Computed values

Na2SiO3 (Cmc21), -1.2% biaxial strain in the (010) plane by PBEsol (remark: doubtful) → reciprocal of the direction-averaged inverse hole effective mass 3.157 m_e
TaSbO$_{5}$ (No. 6), +0.8% biaxial strain parallel to (100) by LDA → reciprocal of the direction-averaged inverse hole effective mass 1.931 m_e, elastic strain energy 1.354 meV atom⁻¹, average in-plane stress (tensile positive) 2.261 GPa
Al$_{2}$NP (No. 8) by PBEsol+D3 (remark: doubtful: the gap is so narrow that the bands may be inverted) → reciprocal of the direction-averaged inverse hole effective mass 0.451 m_e
calcite-type manganese(II) carbonate, -1.5% biaxial strain in (10-10), no Poisson relaxation by r2SCAN (remark: doubtful) → reciprocal of the direction-averaged inverse hole effective mass 3.603 m_e
Mg$_{6}$S$_{4}$TeSe (No. 143), -2.4% biaxial strain parallel to (0001) by PBEsol (remark: doubtful) → reciprocal of the direction-averaged inverse hole effective mass 0.645 m_e
antifluorite Li$_{2}$Se by PBE+D4 → reciprocal of the direction-averaged inverse hole effective mass 0.571 m_e, polycrystalline shear modulus in the Voigt-Reuss-Hill approximation 28.26 GPa, VRH Young's modulus 67.47 GPa, C$_{11}$ 70.84 GPa, C$_{12}$ 19.68 GPa
LuBiAl$_{2}$O$_{6}$ (No. 123) by PBE (remark: doubtful) → reciprocal of the direction-averaged inverse hole effective mass 1.077 m_e
Ta$_{2}$Mo$_{2}$O$_{11}$ (No. 166), ε_[11$\bar{2}$0] = +0.75%, uniaxial by LDA (remark: doubtful) → reciprocal of the direction-averaged inverse hole effective mass 2.148 m_e
ordered Mg$_{0.25}$Cd$_{0.125}$Zn$_{0.625}$O (No. 8), +0.5% biaxial strain parallel to (001) by r2SCAN → reciprocal of the direction-averaged inverse hole effective mass 0.868 m_e, elastic strain energy 0.293 meV atom⁻¹, average in-plane stress (tensile positive) 0.819 GPa
KPbCO$_{3}$F (No. 187) by GLLB-SC → reciprocal of the direction-averaged inverse hole effective mass 0.800 m_e
beta-CrPO4 (Cmcm), +1.5% biaxial strain in the (001) plane by r2SCAN (remark: not the ground state) → reciprocal of the direction-averaged inverse hole effective mass 2.164 m_e, max. atomic spin moment m$_{s}$ 2.864 Bohr magnetons, elastic strain energy 4.216 meV atom⁻¹, average in-plane stress (tensile positive) 4.714 GPa [experiment: unstrained CrPO4 (Cmcm): ordered moment = 2.55 μB (for Cr, 5 K, powder neutron diffraction)]
ordered Al$_{2}$S$_{1.5}$Se$_{1.5}$ (No. 10) by vdW-DF (remark: doubtful) → reciprocal of the direction-averaged inverse hole effective mass 0.652 m_e
ordered SnGe$_{0.5}$Si$_{1.5}$N$_{4}$ (No. 6), ε_[001] = -3.6%, uniaxial by PBE (remark: doubtful) → reciprocal of the direction-averaged inverse hole effective mass 1.670 m_e
beta-Mg3As2 (P-3m1), +1% biaxial strain in the (10-10) plane by PBEsol → reciprocal of the direction-averaged inverse hole effective mass 0.164 m_e, elastic strain energy 1.090 meV atom⁻¹, average in-plane stress (tensile positive) 0.843 GPa
ordered Si$_{2.5}$Ge$_{0.5}$N$_{4}$ (No. 9), ε_[100] = -1.6%, uniaxial by revPBE+D3(BJ) (remark: doubtful) → reciprocal of the direction-averaged inverse hole effective mass 1.447 m_e
ordered Ge$_{0.1}$Si$_{0.9}$ (No. 119), uniaxial ε_[100] = +1.6%, ε$_{⊥}$ = 0 by PBEsol → reciprocal of the direction-averaged inverse hole effective mass 0.208 m_e, elastic strain energy 2.827 meV atom⁻¹, uniaxial stress (tension positive) 2.789 GPa